Simulation summary

Crystal & Symmetry & expt. & Theory & Volume [Å³/atom] \\
\hline
monoclinic Na4BeCl6 & Cc & - & r2SCAN+rVV10 & 24.5 \\
Mg14GaSi & Amm2 & - & DFT-r2SCAN & 21.4 \\
LaRuGa2 & P21/m & - & DFT-r2SCAN & 19.5 \\
cubic MnPdAuAl & F-43m & - & DFT-r2SCAN & 15.3 \\
Sc6Mg5Al & Cmmm & - & DFT-r2SCAN & 22.5 \\
LiCa3Bi2H & Pnma & - & r2SCAN+rVV10 & 24.8 \\
Mg14FeSb & P-6m2 & - & DFT-r2SCAN & 21.7 \\
trigonal Cs3Rb2NpF9 & P-3m1 & - & DFT-r2SCAN & 25.4 \\
Rb2Zn(SeO4)2·6H2O & P21/c & volume = 11.69 Å³/atom (293 K, diffraction) & DFT-r2SCAN & 11.6 \\
tetragonal MnSbO4 & I41md & - & r2SCAN+U & 11.0 \\
Cs2MgZnSb2 & Ibam & - & r2SCAN+rVV10 & 34.0 \\
orthorhombic Sr2IrPdIn4 & Amm2 & - & DFT-r2SCAN & 24.5 \\
cubic Ba12Zn6In & Im-3 & - & DFT-r2SCAN & 42.7 \\
hexagonal K3Nb8O21 & P63/mcm & volume = 13.68 Å³/atom (diffraction) & DFT-r2SCAN & 13.7 \\
monoclinic Ba3Ta2Se8 & P2 & - & r2SCAN+rVV10 & 28.2 \\
AgBi2IrO8 & Cmmm & - & DFT-r2SCAN & 13.3 \\
Cs4LaPm3Se8 & R-3m & - & r2SCAN+rVV10 & 34.2 \\
monoclinic Rb3ZrSb2Te6 & C2/m & - & r2SCAN+rVV10 & 36.0 \\
monoclinic Tl3AgMn2Se6 & C2/m & - & DFT-r2SCAN & 24.0 \\
monoclinic Ag3BiCl7 & Cm & - & r2SCAN+rVV10 & 25.8 \\
KIn2AcI6 & R3 & - & r2SCAN+rVV10 & 47.8 \\
triclinic C6H4N3Cl & P-1 & volume = 10.63 Å³/atom (100 K, diffraction) & r2SCAN+rVV10 & 10.2 \\
monoclinic Ba2CePaSb4 & P2/m & - & r2SCAN+rVV10 & 36.7 \\
monoclinic Y2NiGa & P21/m & - & DFT-r2SCAN & 21.9 \\
orthorhombic Cr3Cl5F & Cmmm & - & r2SCAN+U+rVV10 & 21.4 \\
trigonal Ca6N3H2I & P-3m1 & - & DFT-r2SCAN & 18.2 \\
tetragonal Pd5AgS & P4/mmm & - & DFT-r2SCAN & 15.5 \\
orthorhombic Sc3Au4Si4 & Immm & - & DFT-r2SCAN & 17.4 \\
ScGaBr4 & C2/m & - & r2SCAN+rVV10 & 30.4 \\
orthorhombic La2ZrCo & Pnma & - & DFT-r2SCAN & 26.3 \\
rhombohedral Pb2SbAt & R-3m & - & r2SCAN+rVV10 & 36.4 \\
Pr4N2Te3 & Pnma & - & r2SCAN+rVV10 & 27.9 \\